Formula  Space group  Case  experiment  Functional  Remark  Formation energy [eV per atom]
TaHf₃S₂Te₆  P2/m  -  -  DFT-LDA  doubtful: it includes the strain energy of another functional's geometry  -0.87
UTcC2  Pnma  -  -  MS-PBEl  doubtful: it includes the strain energy of another functional's geometry  -0.13
In₈Ga₂AsP₃Sb₆  Pm  -  -  PET-MAD-S 1.6 (machine-learned potential)  -  -0.25
Ni3Ag5Au4In4  P-43m  -  -  MACE-MPA-0 (machine-learned potential)  -  -0.02
rhombohedral barium bismuth oxide  -  -  -  SevenNet-0 (machine-learned potential)  -  -1.87
GaInSe₃  Cmc2₁  ultrathin sheet, 1L  -  PET-OMat-S+D3(BJ) (machine-learned potential)  -  -0.49
Cs₃Cl₂Br  P3̄m1  -  -  LAK  doubtful: it includes the strain energy of another functional's geometry  -2.25
MoTiC₂  R3̄m  -  -  PET-OMat-S (machine-learned potential)  -  -0.48
Pd₇Ti  I4/mmm  -  -  GGA-PBEsol  -  -0.39
Mn4Co8PbSb3  Pm-3m  -  -  GGA-PBEsol  -  -0.02
fluorite-type Sn₂Pt  -  -  -  r²SCAN+SOC  -  -0.42
K2NaGaH6  Fm-3m  -  -  GGA-PBEsol  -  -0.17
SnIn₃Ni₄Cu₈  I4mm  -  -  HSE06 hybrid DFT  -  -0.08
Li2TlCl3  Immm  -  -  DFT-LDA  doubtful: it includes the strain energy of another functional's geometry  -1.65
Hf3SnSe8  P2/m  sheet, 1 layer  -  r²SCAN+rVV10  doubtful: it includes the strain energy of another functional's geometry  -1.15
Rb₂TeSe₂  Cmc2₁  -  -  r2SCAN meta-GGA  -  -0.99
AlCuCr  P4/nmm  -  -  HSE06 hybrid DFT  doubtful: it includes the strain energy of another functional's geometry  0.15
Co₂MoNbSi₂  Pmn2₁  -  -  GGA-PBEsol  -  -0.69
SnMo₃S₇Te  P3m1  -  -  r2SCAN meta-GGA  doubtful: it includes the strain energy of another functional's geometry  -0.62
RbCsTe₃  Cmc2₁  -  -  HSE06 hybrid DFT  -  -0.84
Sn₃TaS₂Se₆  P2/m  ultrathin sheet, 1L  -  PET-MAD-S 1.6 (machine-learned potential)  doubtful: it includes the strain energy of another functional's geometry  -0.53
thallous triiodide  Pnma  -  -  GGA-PBEsol  -  -0.55
boron monophosphide  P4₂/mnm  -  BP (F-43m): formation enthalpy -115.5 kJ/mol, or -0.5984 eV/atom (298 K, fluorine combustion calorimetry)  PET-MAD-S 1.6 (machine-learned potential)  -  -0.35
In5Ga3P4As4  Cm  -  -  r2SCAN meta-GGA  -  -0.38